DFT results

compound; symmetry; case; theory; remark; result; measured
VMoPtNi; Pmmm; -; r2SCAN; -; "density of states within about 0.2 eV of the Fermi level 0.874 states/eV per atom; mean Fermi velocity 3.208 10⁵ m/s; Drude plasma energy (mean over directions) 5.349 eV; resistivity times mean free path, ρλ (mean over directions) 8.487 10⁻¹⁶ Ω m²"; -
Al2RuMnMg2; No. 65; -; PBEsol+SOC; -; net magnetic moment 0.4 μB per atom; -
ScSb2Se2S2Br; C2/m; +1% uniaxial strain along [010]; r²SCAN+D3(BJ); -; lowest optical phonon at the zone centre (negative if imaginary) 44.67 cm⁻¹; -
Ba2SbCl; No. 166; -; PBEsol; -; volume 38 Å³ per atom; -
Zn5MgS2Te4; No. 156; -; MACE-MPA-0 (machine-learned potential); without LO-TO splitting; highest zone-center phonon frequency 280 cm⁻¹; -
AlZn2Nb; No. 123; -; r²SCAN+SOC; -; volume 15 Å³ per atom; -
Pb3Ge3Si2; No. 25; -; r2SCAN; -; density of states within about 0.2 eV of the Fermi level 0.128 states/eV per atom; -
CuBSSe; No. 24; -; SG4; -; "mean electronic relative permittivity 9.357; long-wavelength refractive index (mean over directions) 3.059"; -
Rh2BaB2; No. 139; -; PBEsol; -; resistivity times mean free path, ρλ (along c) 41.53 10⁻¹⁶ Ω m²; -
Al2La6O; No. 225; -0.75% [110] uniaxial strain; r2SCAN; -; volume 29 Å³ per atom; -
Na5H3F2; No. 12; -; r2SCAN; -; mean distance from the Na site to its 6 nearest neighbours 2.350 Å; -
IrRu2Hf3; No. 123; -; SevenNet-l3i5 (machine-learned potential); -; "shear modulus (Hill average) 27.83 GPa; Young's modulus (Hill average) 80.03 GPa; elastic constant C11 236.7 GPa; elastic constant C12 211.1 GPa; elastic constant C13 199.5 GPa; elastic constant C33 234.5 GPa"; -
Ga3B4P7; No. 119; 1.5 GPa; MACE-MPA-0 (machine-learned potential); without LO-TO splitting; highest zone-center phonon frequency 518 cm⁻¹; -
Sn2Pb2In4Rb3K; No. 107; -; MACE-MPA-0 (machine-learned potential); -; formation energy -0.2 eV per atom; -
AlAgTi; No. 194; -; WC; -; density of states within about 0.2 eV of the Fermi level 0.968 states/eV per atom; -
Ca3SrBaTe5; No. 8; -; BEEF-vdW; -; formation energy -1.7 eV per atom; -
Ca2AlSi3; Imm2; -; HISS; -; density of states within about 0.2 eV of the Fermi level 0.270 states/eV per atom; -
AuNb; No. 67; -; HSE06; -; "density of states within about 0.2 eV of the Fermi level 0.529 states/eV per atom; mean Fermi velocity 5.884 10⁵ m/s"; -
SnNiF6; No. 148; -; PBEsol+U; -; largest spin moment on one atom 1.798 μB; -
calcium thioaluminate; No. 111; -; PBEsol+D3(BJ); -; "elastic constant C11 57.66 GPa; elastic constant C12 59.05 GPa; elastic constant C13 30.66 GPa; elastic constant C33 69.24 GPa; elastic constant C44 -14.13 GPa"; -
Ni2LaCaSi4; No. 38; -; HSE06; -; calculated band gap 0.0 eV; -
SnHgAg2S2Se2; No. 42; -; r2SCAN; doubtful: the gap is so narrow that the bands may be crossed or inverted; calculated smallest direct gap 0.036 eV; -
post-perovskite calcium tin oxide; -; -2% [100] uniaxial strain; LMBJ; -; calculated band gap 4.9 eV; unstrained CaSnO3 (Pnma): band gap = 4.4 eV (powder, diffuse reflectance)
Ga4PAs2Sb; No. 160; -; PET-OMAD-S (machine-learned potential); -; "shear modulus (Hill average) 35.20 GPa; Young's modulus (Hill average) 88.78 GPa; elastic constant C11 113.0 GPa; elastic constant C12 36.69 GPa; elastic constant C13 32.47 GPa; elastic constant C33 128.2 GPa"; -